| Compound | Space group | Case | Theory | Remark | Result | lab value |
|---|---|---|---|---|---|---|
| HfCoNiSi2 | I-4m2 | +0.5% uniaxial strain along [110] | PBEsol | - | density of states within about 0.2 eV of the Fermi energy 0.673 states/eV per atom; spin polarization near E_F 4.09 %; largest on-site spin moment 0.345 Bohr magnetons; E_strained − E_unstrained 0.097 meV per atom; uniaxial stress (+ tensile, − compressive) 1.020 GPa | - |
| monoclinic bismuth ruthenium iron oxide Bi2RuFeO6 | C2/m | - | r2SCAN | - | density of states within about 0.2 eV of the Fermi energy 0.305 states/eV per atom; spin polarization near E_F -88.50 %; largest on-site spin moment 4.001 Bohr magnetons | - |
| orthorhombic titanium molybdenum niobium silicide TiMo2NbSi4 | Pmm2 | - | WC | - | density of states within about 0.2 eV of the Fermi energy 0.520 states/eV per atom | - |
| willemite-II Si3N4 | I-43d | +3% biaxial strain in the (001) plane | vdW-DF-C09 | - | E_strained − E_unstrained 18.70 meV per atom; average in-plane stress (tensile positive) 10.38 GPa | - |
| Mg4SnN4 | P-43m | - | PBEsol | - | lowest optical phonon frequency at Γ (imaginary shown as negative) 190.7 cm^-1; extraordinary minus ordinary refractive index 0.000 | - |
| hexagonal titanium cobalt germanide TiCoGe | P-62m | -0.75% (0001) biaxial strain | PBE | - | net spin moment 0.06 μB/atom | - |
| palladium tantalum niobium sulfide PdTaNbS6 | - | free-standing 2D crystal, uniaxial strain of +3% parallel to the shortest primitive vector | PBE | - | density of states within about 0.2 eV of the Fermi energy 0.116 states/eV per atom; E_strained − E_unstrained 8.803 meV per atom; uniaxial stress as force per unit width (positive for tension) 2.882 N/m | - |
| tetragonal zirconium orthogermanate | P-4m2 | - | WC | - | theoretical band gap E_g 0.90 eV | - |
| rhombohedral Ti-Ta-Ni-Al compound TiTaNi3Al3 | R3m | - | PW91 | - | density of states within about 0.2 eV of the Fermi energy 0.322 states/eV per atom | - |
| cubic zinc diselenide | Pa-3 | keeping the CdSe2 lattice | PBEsol | - | elastic stiffness coefficient c11 13.20 GPa; elastic stiffness coefficient c12 30.70 GPa; elastic stiffness coefficient c44 28.95 GPa | - |
| hexagonal zirconium beryllium silicide ZrBeSi | P6_3/mmc | -3% (11-20) biaxial strain | LDA | - | atomic volume 13.3 A^3/atom | - |
| Ba3HfTi2O9 | Pmm2 | -2.4% biaxial strain in the (100) plane | r2SCAN | doubtful | hole effective mass m_h* harmonically averaged over directions 1.279 mₑ | - |
| hexagonal hafnium molybdenum nitride HfMoN2 | P-6 | +1% axial strain in the [0001] direction | PBEsol | - | density of states within about 0.4 eV of the Fermi energy 0.194 states/eV per atom; E_strained − E_unstrained 1.844 meV per atom; uniaxial stress (+ tensile, − compressive) 5.257 GPa | - |
| Ba2TiSnO6 | Fm-3m | - | r2SCAN | doubtful: it includes the strain energy of another functional's geometry | enthalpy of formation -2.95 eV per atom | - |
| TlMn7O12 | Im-3 | - | r2SCAN | - | largest on-site spin moment 3.850 Bohr magnetons | - |
| HfWO5 | Pmn21 | -1.2% uniaxial strain along [100] | PBE | - | E_strained − E_unstrained 1.649 meV per atom; uniaxial stress (+ tensile, − compressive) -2.874 GPa | - |
| monoclinic tungsten titanium ruthenium oxide W2TiRuO8 | Pm | - | PET-OMAD-S (machine-learned potential) | - | G_Hill 101.2 GPa; Young's modulus (Voigt–Reuss–Hill average) 265.1 GPa | - |
| orthorhombic strontium magnesium hydride SrMgH4 | Cmc2_1 | at p = 2 GPa | PBE | - | cell length a 3.931 Å; length of lattice vector b 13.27 Å; c lattice constant 5.498 Å; crystallographic density D_x 2.686 g/cm3; mean nearest-neighbour distance 1.984 Å; shortest Sr nearest-neighbour distance 2.396 Å | SrMgH4 (Cmc21): a = 3.966, b = 13.685, c = 5.575 Å (295 K, neutron powder diffraction, on the paper's own axes) |
| rhombohedral Ga2AlBSb4 | R3m | - | PBEsol | - | atomic volume 26.0 A^3/atom | - |
| orthorhombic PbSrHfSnO6 | Pmmm | at p = 3 GPa | MACE-MPA-0 (machine-learned potential) | without LO-TO splitting | maximum zone-center phonon frequency (no LO-TO splitting) 789 cm^-1 | - |
| LiNiGa2 | Fm-3m | - | SevenNet-0 (machine-learned potential) | - | enthalpy of formation -0.39 eV per atom | - |
| orthorhombic In2TeP | Imma | at p = 2 GPa | LDA | - | atomic volume 24.3 A^3/atom | - |
| trigonal cadmium zinc telluride CdZnTe2 | P3m1 | - | LDA | without LO-TO splitting | maximum zone-center phonon frequency (no LO-TO splitting) 181 cm^-1 | - |
| Li2CrSe2 | P-4m2 | - | HSEsol | - | theoretical band gap E_g 0.00 eV | - |